Calculated properties

Compound & Method & Volume per atom [Å³/atom] & expt. \\
\hline
antifluorite Na$_{2}$O & r2SCANh & 13.7 & volume = 14.25 Å³/atom (diffraction) \\